crystal & symmetry & system & theory & mean atomic volume [Å³/atom] & experiment \\
\hline
Pb6S3SeTe2 & No. 12 & - & PET-OMAD-S (machine-learned potential) & 28.6 & - \\
HfSnS4 & No. 115 & - & DFT (PBEsol) & 20.8 & - \\
Pt4S3Se5 & P3m1 & -1.2% biaxial strain in the (0001) plane & rev-vdW-DF2 & 19.7 & - \\
ordered Ga0.75Al0.25N & No. 156 & uniaxial strain ε = +1% along [0001] & DFT (PBE) & 11.6 & - \\
Ti6CN5 & No. 10 & uniaxial strain ε = +1.5% along [010] & MACE-MPA-0 (machine-learned potential) & 9.7 & - \\
BN & Fmm2 & at 3 GPa & GFN1-xTB (tight binding) & 8.2 & BN (F-43m) at ambient pressure: volume = 5.91 Å³/atom (diffraction) \\
ZrTiVN & No. 187 & biaxially strained by -3% in the (0001) plane & DFT (PBEsol) & 13.4 & - \\
TiGeO4 & No. 65 & - & PET-OMat-S+D3(BJ) (machine-learned potential) & 10.1 & - \\
thenardite (Na2SO4) & Fddd & -1.5% biaxial strain in the (001) plane & MACE-MPA-0+D3(BJ) (machine-learned potential) & 12.4 & unstrained Na2SO4 (Fddd): volume = 12.67 Å³/atom (diffraction) \\
IrAgCuAl9 & No. 99 & biaxially strained by +1.5% in the (001) plane & DFT (PBEsol) & 15.4 & - \\
K6NI3 & No. 225 & - & DFT (PBEsol) & 42.5 & - \\
InGaAl2Sb4 & P-4m2 & +2% uniaxial strain along [110] & DFT (PBE) & 31.9 & - \\
GaVC2 & No. 156 & uniaxial strain ε = +3% along [0001] & DFT (PBEsol) & 11.7 & - \\
In2GaN3 & Cm & -1.5% biaxial strain in the (010) plane & PET-MAD-S 1.6 (machine-learned potential) & 13.8 & - \\
CaV2O6 & No. 12 & - & CHGNet 0.3.0 (machine-learned potential) & 16.0 & - \\
ordered Hf0.5Zr0.5GeO4 & No. 82 & - & MACE-MPA-0 (machine-learned potential) & 10.7 & - \\
B2 TaRu & Pm-3m & - & DFT (r2SCAN) & 15.8 & volume = 16.19 Å³/atom (diffraction) \\
ordered Sn0.5Ge0.5 & No. 119 & - & DFT (r2SCAN) & 23.1 & - \\
ZrSiC2 & R3m & - & DFT (PBE) & 13.5 & - \\
Ba3RhVO7 & No. 107 & - & MACE-MPA-0 (machine-learned potential) & 14.8 & - \\
Li2Ti2CrO7 & No. 11 & - & PBE+U & 11.0 & - \\
Li8SiGeO8 & Amm2 & - & rigid-ion Morse (force field) & 9.5 & - \\
TiSiC2 & No. 186 & uniaxial strain ε = -1.6% along [0001] & MACE-MPA-0 (machine-learned potential) & 11.5 & - \\
Al4Se3S & P3m1 & +1.5% biaxial strain in the (0001) plane & revPBE+D3(BJ) & 23.5 & - \\
HfZr3Si4 & Pm & - & MACE-MPA-0 (machine-learned potential) & 17.4 & - \\
Pb3SnTi2O9 & Cmmm & at 1.5 GPa & DFT (r2SCAN) & 12.6 & - \\
BaSrTi2O6 & Pmm2 & - & DFT (PBEsol) & 12.4 & - \\
Y3AlO6 & R3 & - & SevenNet-l3i5+D3(BJ) (machine-learned potential) & 12.7 & - \\
MnMg4S5 & No. 156 & - & DFT (PBE) & 22.9 & - \\
ordered Ge0.5SiSn0.5C & No. 44 & - & DFT (PBEsol) & 14.9 & - \\
YScAlN3 & No. 13 & - & PET-MAD-S 1.6+D3(BJ) (machine-learned potential) & 11.3 & - \\
CsCdF2I & No. 47 & biaxially strained by -1% in the (001) plane & PBE+D3(BJ) & 27.0 & - \\